First-principles data

| Formula | Space group | Case | Theory | Remark | Volume per atom [Å3/atom] | observed |
|---|---|---|---|---|---|---|
| RuW3CN3 | P3m1, No. 156 | - | r2SCAN+rVV10 | - | 10 | - |
| Fe7Ni | Im-3m | -3% uniaxial strain along [110] | DFT (PBE) | - | 11 | - |
| HCrO2 | Pnma | - | DFT (PBE) | - | 8 | HCrO2 (Pmn21): volume = 7.82 Å³/atom (diffraction) |
| VTiO4 | I-4m2, No. 119 | (001)-plane biaxial strain: +1.2% | PET-OMat-S (machine-learned potential) | - | 12 | - |
| NiCoNa2O4 | P-3m1, No. 164 | - | DFT (PBEsol) | - | 10 | - |
| InGaMgO4 | R3m | - | DFT (PBE) | - | 12 | - |
| Ni4CoSi10 | C2/m, No. 12 | - | DFT (PBE) | - | 13 | - |
| Ga2In2Sb3P | R3m, No. 160 | +1.5% strain applied along the [11-20] axis | r2SCAN+D4 | - | 30 | - |
| ordered GaAs0.5Sb0.5 | P3m1, No. 156 | - | MACE-MPA-0 (machine-learned potential) | - | 27 | - |
| lambda-Ta2O5 | Pbam | at 10 GPa | MACE-MPA-0 (machine-learned potential) | - | 12 | Ta2O5 (Pmmm) at ambient pressure: volume = 12.73 Å³/atom (diffraction) |
| InGa5AsSb5 | Cm | - | DFT (PBE) | - | 30 | - |
| ordered Ta0.5Nb0.5N | P3m1, No. 156 | - | DFT (PBE) | - | 11 | - |
| KAg2PS4 | I-42m | +2% biaxial strain in the (100) plane | DFT (PBEsol) | - | 22 | unstrained KAg2PS4 (I-42m): volume = 22.56 Å³/atom (diffraction) |
| cubic HfO2 | Fm-3m | - | TPSS | - | 11 | volume = 11.15 Å³/atom (diffraction) |
| CdI2-type HfSe2 | - | - | rev-vdW-DF2 | - | 25 | - |
| InGaN2 | Cm | - | PET-OMat-S (machine-learned potential) | - | 14 | - |
| rock-salt ZrN | - | - | DFT (PBEsol) | - | 12 | volume = 11.99 Å³/atom (diffraction) |
| InGaO3 | R3c | - | DFT (r2SCAN) | - | 11 | InGaO3 (P63/mmc): volume = 11.42 Å³/atom (diffraction) |
| Y2Sc2InGa2N7 | Imm2 | +2% biaxial strain in the (010) plane | DFT (r2SCAN) | - | 12 | - |
| Hg2CuZr | F-43m, No. 216 | (001)-plane biaxial strain: +1% | DFT (PBE) | - | 19 | unstrained Hg2CuZr (F-43m): volume = 21.07 Å³/atom (diffraction) |
| MnNaRbO2 | Cccm, No. 66 | - | PBE+U | - | 17 | - |
| Fe | Fm-3m | - | DFT (PBE) | doubtful | 10 | volume = 11.58 Å³/atom (diffraction) |
| Ba3Y2O6 | I4/mmm | - | DFT (PBEsol) | - | 18 | - |
| ordered In1.5Ga0.5O3 | R32, No. 155 | (10-10)-plane biaxial strain: +0.75% | PET-OMat-S (machine-learned potential) | - | 13 | - |